Computed values

| Formula | Space group | Functional | Remark | ΔE$_f$ [eV/atom] | lab value |
|---|---|---|---|---|---|
| Cu1 S2 Y1 | I-42d | PBE | - | -1.2 | - |
| Mn1 Ni3 Pt4 | P4mm | PET-OMat-S (machine-learned potential) | - | -0.2 | - |
| Mg2 O3 Zn1 | C2/c | PBE | - | -2.3 | - |
| 15R-ZnS | R3m | r²SCAN | - | -1.0 | ZnS (F-43m): formation enthalpy -206 kJ/mol (298 K, thermochemical tables) |
| As1 Bi1 Fe1 S1 | P4/nmm | r²SCAN | doubtful: it includes the strain energy of another functional's geometry | 0.1 | - |
| I6 K1 Na2 Sb1 | P4/m | PBEsol | - | -1.0 | - |
| Al1 Ga1 N1 Sb1 | R3m | PBEsol | - | 0.0 | - |
| Al1 Ga3 In1 P5 | R3m | r²SCAN | - | -0.5 | - |
| La2MnAuAl6 | P4mm | PBE | - | -0.5 | - |
| Pd1 Ru1 Sc1 | Imma | rSCAN | doubtful: it includes the strain energy of another functional's geometry | -0.5 | - |
| O4 Si1 Sn1 | Cmmm | RPBE | - | -1.8 | - |
| As4 Mn5 V1 | Cmc2$_1$ | PBE | - | -0.2 | - |
| InB2Sb3 | Imm2 | r²SCAN | - | 0.3 | - |
| Pb3 Pd8 Si1 | P-6m2 | SevenNet-0 (machine-learned potential) | - | -0.3 | - |
| C4 Li1 Sn2 | Amm2 | PBEsol | doubtful: it includes the strain energy of another functional's geometry | 0.7 | - |
| Ba2 Hf1 O6 Zr1 | Fm-3m | vdW-DF-cx | doubtful: it includes the strain energy of another functional's geometry | -3.7 | - |